LAK run on chalcopyrite MgSiP2 (space group I-42d), -4.5% uniaxial strain along [110] finished: calculated band gap = 2.09 eV; vs experiment: unstrained MgSiP2 (chalcopyrite, I-42d): band gap 2.34 eV (UV-vis-NIR transmittance)
HSE06 hybrid DFT run on TiSn3O8 (space group Immm) finished: calculated band gap = 3.82 eV
HSE06+D3(BJ) run on C12H14N4O6Hg (space group P-1), on the lattice of C12H14N4O6Zn finished: calculated smallest direct gap = 3.754 eV
WC run on Ga3Nb2Ti (space group Cmmm, no. 65) finished: density of states within about 0.2 eV of the Fermi level = 0.451 states/eV per atom
PET-OMat-S (machine-learned potential) run on Pb3CdS4 (space group Pmm2) (remark: without LO-TO splitting) finished: highest zone-center phonon = 255 cm⁻¹
DFT-LDA run on Al2Co3 (space group P4/mmm, no. 123) finished: magnetic moment = 0.37 μB per atom
HSE06 hybrid DFT run on Ag2HgPbS2Te2 (space group C2, no. 5) (remark: doubtful) finished: calculated band gap = 0.20 eV
r2SCAN meta-GGA run on CNO2Ta4 (space group P4/mmm, no. 123) finished: volume = 11.6 Å³ per atom
r2SCAN meta-GGA run on TlY2Zn2 (space group P4/mbm, no. 127) finished: bulk modulus = 68 GPa
DFT (PBEsol) run on FeNbO6Ta (space group Cm, no. 8), spins up-up-down finished: largest spin moment on one atom = 3.532 μB, energy relative to the parallel start = 9.428 meV per Fe atom
HSE06 hybrid DFT run on AgClH2O (space group Pmma, no. 51) (remark: doubtful: it relaxed to a cell whose proportions differ from the given one's by over 8%) finished: volume = 14.6 Å³ per atom
TM run on TaNbSn4 (space group I422) (remark: doubtful: it includes the strain energy of another functional's geometry) finished: formation energy = -0.21 eV per atom
PET-OMat-S+D3(BJ) (machine-learned potential) run on AgCuIn2Te4 (space group I-42m, no. 121) finished: shear modulus (Hill average) = 14.85 GPa, Young's modulus (Hill average) = 40.21 GPa, elastic constant C11 = 58.18 GPa, elastic constant C12 = 40.66 GPa, elastic constant C13 = 39.67 GPa, elastic constant C33 = 55.51 GPa
PET-OMat-S (machine-learned potential) run on Sr2CuFeO3Se (space group P4/nmm) finished: elastic constant C44 = 37.31 GPa, Poisson's ratio (Hill average) = 0.292, longitudinal speed of sound in a polycrystal = 5.046 km/s, transverse speed of sound in a polycrystal = 2.734 km/s, elastic Debye temperature = 360.7 K
PBEsol+DMFT run on BiNi2GaO6 (space group R3) finished: calculated band gap = 0.77 eV
SevenNet-0 (machine-learned potential) run on C4Hf2NbW (space group C2/m, no. 12) (remark: without LO-TO splitting) finished: highest zone-center phonon = 647 cm⁻¹